Calculated properties

* EuZnSbF, (100) film, about 8 Å thick, with P for the outermost Sb: DFT (r2SCAN) largest atomic spin magnetic moment 6.588 Bohr magnetons
* KRhF₆ (R-3, rhombohedral), (11-20)-oriented surface, film 3.7 angstroms in thickness: DFT (r2SCAN) largest atomic spin magnetic moment 1.125 Bohr magnetons
* Li₂TlMnBr₆ (P-1, triclinic), (100)-oriented surface, film 5.2 angstroms in thickness: HSEsol largest atomic spin magnetic moment 4.048 Bohr magnetons
* ordered Mg₀.₂₅Zn₀.₇₅O (Pmc2₁, orthorhombic), phosphorus dopant on an oxygen site (PO) (site 3 of 4), sublattice concentration 1/16: mBEEF largest atomic spin magnetic moment 0.278 Bohr magnetons
* La2NiTiO6 (P21/c), (010) surface, 8.3 Å film: DFT (PBEsol) largest atomic spin magnetic moment 1.520 Bohr magnetons
* VMo₂TaS₈ (P3m1, trigonal): DFT (r2SCAN) largest atomic spin magnetic moment 0.982 Bohr magnetons
* BaMnPtO₆ (P312, trigonal), (11-20)-oriented surface, film 5.1 angstroms in thickness: HISS (remark: doubtful: the cells may be in different spin or electronic states, so their differences needn't come from the stated change) largest atomic spin magnetic moment 1.872 Bohr magnetons
* BaIrSbO₆ (P312, trigonal), (11-20)-oriented surface, film 5.3 angstroms in thickness: DFT (r2SCAN) largest atomic spin magnetic moment 0.000 Bohr magnetons
* MnFeSi (P3m1, trigonal): DFT (PBEsol) (remark: not the ground state; doubtful: the moment doesn't fit the electron count, so bands are partly filled on this k-mesh) largest atomic spin magnetic moment 2.148 Bohr magnetons
* open-framework silicon (Si24) (Cmcm, orthorhombic), selenium substitutional (SeSi) (site 1 of 3), sublattice concentration 1/36: DFT (LDA) largest atomic spin magnetic moment 0.000 Bohr magnetons
* CrPd2O6 (C2/m), sheet, 3 layers: hybrid DFT (HSE06) largest atomic spin magnetic moment 1.849 Bohr magnetons
* Zn₂VO₄ (C2/m, monoclinic), (100)-oriented surface, film 5.1 angstroms in thickness: DFT (PBEsol) largest atomic spin magnetic moment 0.851 Bohr magnetons
* Na2IrF6 (P-31m): DFT (LDA) largest atomic spin magnetic moment 0.677 Bohr magnetons
* Ga₂V₂O₇ (C2/m, monoclinic): r2SCAN+rVV10 largest atomic spin magnetic moment 0.820 Bohr magnetons
* Tl₂ReCl₂Br₄ (C2/m, monoclinic), (110)-oriented surface, film 5.7 angstroms in thickness: PBEsol+SOC (remark: not the ground state) largest atomic spin magnetic moment 2.156 Bohr magnetons, largest magnitude of the atomic orbital moment μL 0.042 Bohr magnetons
* LiFePO4 (Cmcm): WC largest atomic spin magnetic moment 3.638 Bohr magnetons [experimental value: LiFePO4 (olivine, Pnma): ordered moment 3.93 μB (single crystal, for Fe, 10 K, single-crystal neutron diffraction)]
* HNiOCl (P6₃mc, hexagonal): SOGGA largest atomic spin magnetic moment 1.523 Bohr magnetons
* Na2CoSnO4 (P2/m): DFT (PBEsol) largest atomic spin magnetic moment 2.536 Bohr magnetons
* barium manganite (R3m, rhombohedral): DFT (r2SCAN) largest atomic spin magnetic moment 2.566 Bohr magnetons [experimental value: BaMnO3 (P63/mmc): ordered moment 1.31 μB (for Mn, 1.7 K, neutron powder diffraction)]
* lacunar spinel V4GaSe8 (F-43m): hybrid DFT (HSE06) largest atomic spin magnetic moment 1.492 Bohr magnetons
* NiV2O6 (C2/c), (001) surface, 8.0 Å film: DFT (r2SCAN) largest atomic spin magnetic moment 1.650 Bohr magnetons
* CoRhF₆ (R-3, rhombohedral): HISS largest atomic spin magnetic moment 2.707 Bohr magnetons
* Fe2HfF8 (I-42m), (110) surface, 3.5 Å film: r2SCAN+rVV10 (remark: doubtful: the cell isn't fully relaxed) largest atomic spin magnetic moment 3.391 Bohr magnetons
* NbCrP (P31m, trigonal): HSEsol (remark: doubtful: a missing or small moment may come from starting with too little spin, or none) largest atomic spin magnetic moment 0.010 Bohr magnetons
* HfVS₄ (P-3m1, trigonal): HSEsol largest atomic spin magnetic moment 1.242 Bohr magnetons
* CaIrO3-type magnesium metagermanate, molybdenum dopant on a germanium site (MoGe), sublattice concentration 1/6: DFT (PBEsol) (remark: doubtful: differences from other cells or methods may come from unequal k-meshes, smearings or other settings) largest atomic spin magnetic moment 1.111 Bohr magnetons
* MoZnInF₆ (P312, trigonal): N12 largest atomic spin magnetic moment 2.515 Bohr magnetons
* Ca2MnI6 (R-3), sheet, 1 layer: BEEF-vdW largest atomic spin magnetic moment 4.406 Bohr magnetons
* VPt3Se5Te3 (P3m1): HSE06+D3(BJ) largest atomic spin magnetic moment 2.114 Bohr magnetons
* Nd2O2S (P-3m1): DFT (r2SCAN) (remark: doubtful: the cell isn't fully relaxed) largest atomic spin magnetic moment 2.674 Bohr magnetons
* NiAgCu₂ (R3m, rhombohedral): HISS (remark: doubtful) largest atomic spin magnetic moment 1.153 Bohr magnetons
* VS₂N₃Cl₂ (P-1, triclinic), phosphorus dopant on a nitrogen site (P_N) (next to 1 S and 1 V), x_P = 16.7%: DFT (LDA) (remark: doubtful: differences from other cells or methods may come from unequal k-meshes, smearings or other settings) largest atomic spin magnetic moment 0.795 Bohr magnetons